Computed values

At the PBE+D3 level, C-type Gd$_2$O$_3$ shows a spin contribution to the Gd magnetic moment of 6.79 Bohr magnetons.
According to DFT (LDA), GdSi (space group Pnma) has a spin contribution to the Gd magnetic moment of 7.00 Bohr magnetons.
According to r2SCAN0, CsCl-type GdRh has a spin contribution to the Gd magnetic moment of 7.23 Bohr magnetons and a spin contribution to the Rh magnetic moment of 0.82 Bohr magnetons.
At the r2SCAN+rVV10 level, the gadolinium silicide Gd$_5$Si$_3$ (space group P6$_3$/mcm, #193) shows a spin contribution to the Gd magnetic moment of 7.32 Bohr magnetons.
At the DFT (LDA) level, Ba2GdInTe5 (space group Cmc21) shows a spin contribution to the Gd magnetic moment of 6.88 Bohr magnetons.
At the HSE06+D3 level, GdAl$_2$ intermetallic (space group Fd-3m, #227) shows a spin contribution to the Gd magnetic moment of 7.25 Bohr magnetons.
According to r2SCAN+D4, the gadolinium silver germanide GdAgGe (space group P-62m, #189) has a spin contribution to the Gd magnetic moment of 7.09 Bohr magnetons.
According to rev-vdW-DF2, GdPt2 (space group Fd-3m) has a spin contribution to the Gd magnetic moment of 6.93 Bohr magnetons.
At the optB88-vdW level, the gadolinium scandium sulfide GdScS$_3$ (space group Pnma, #62) shows a spin contribution to the Gd magnetic moment of 6.88 Bohr magnetons.
At the B3LYP level, Gd3Ga5O12 (space group Ia-3d) shows a spin contribution to the Gd magnetic moment of 6.89 Bohr magnetons.
At the LAK level, GdCd$_4$O(BO$_3$)$_3$ (space group Cm, #8) shows a spin contribution to the Gd magnetic moment of 6.90 Bohr magnetons.
According to HSE06+D3, hcp Gd (space group P63/mmc) has a spin contribution to the Gd magnetic moment of 7.54 Bohr magnetons. When it is measured, the ordered moment is 6.44 μB (single crystal, for Gd, local 4f moment by spin density integration, below saturation at unstated measurement temperature, excludes conduction electron polarization, polarized neutron diffraction).
According to BEEF-vdW, GdAg$_2$ intermetallic (space group I4/mmm, #139) has a spin contribution to the Gd magnetic moment of 6.97 Bohr magnetons.
According to BEEF-vdW, GdB6 (space group Pm-3m) has a spin contribution to the Gd magnetic moment of 6.76 Bohr magnetons. In experiments on GdB6 (Pm-3m), the ordered moment is 6.9 μB (for Gd, neutron diffraction).
At the r2SCAN+D4 level, scheelite-type LiGdF$_4$ shows a spin contribution to the Gd magnetic moment of 6.87 Bohr magnetons.
At the r2SCAN+D4 level, GdIn3 (space group Pm-3m) shows a spin contribution to the Gd magnetic moment of 7.22 Bohr magnetons.
At the PBEsol with its own U and V level, huntite-type GdFe$_3$(BO$_3$)$_4$ (lattice parameters and atomic positions from r2SCAN+U) shows a spin contribution to the Gd magnetic moment of 6.84 Bohr magnetons.
At the B3LYP level, the cesium gadolinium mercury selenide CsGdHgSe$_3$ (space group Cmcm, #63) shows a spin contribution to the Gd magnetic moment of 7.00 Bohr magnetons.
At the HSE06+D3 level, the barium gadolinium indium selenide Ba$_2$GdInSe$_5$ (space group Cmc2$_1$, #36) shows a spin contribution to the Gd magnetic moment of 7.00 Bohr magnetons.
At the hybrid DFT (HSE06) level, the gadolinium arsenide GdAs (space group Fm-3m, #225) shows a spin contribution to the Gd magnetic moment of 7.05 Bohr magnetons.
At the optB88-vdW level, orthorhombic GdMnO$_3$ shows a spin contribution to the Gd magnetic moment of 6.77 Bohr magnetons and a spin contribution to the Mn magnetic moment of 3.24 Bohr magnetons.
At the DFT (PBEsol) level, α-GdC$_2$ shows a spin contribution to the Gd magnetic moment of 6.80 Bohr magnetons.
At the r2SCAN+D4 level, the barium gadolinium zinc oxide BaGd$_2$ZnO$_5$ (space group Pnma, #62) shows a spin contribution to the Gd magnetic moment of 6.86 Bohr magnetons.
According to HSE06+D3, Gd-211 (BaGd$_2$CuO$_5$) has a spin contribution to the Gd magnetic moment of 6.88 Bohr magnetons and a spin contribution to the Cu magnetic moment of 0.71 Bohr magnetons.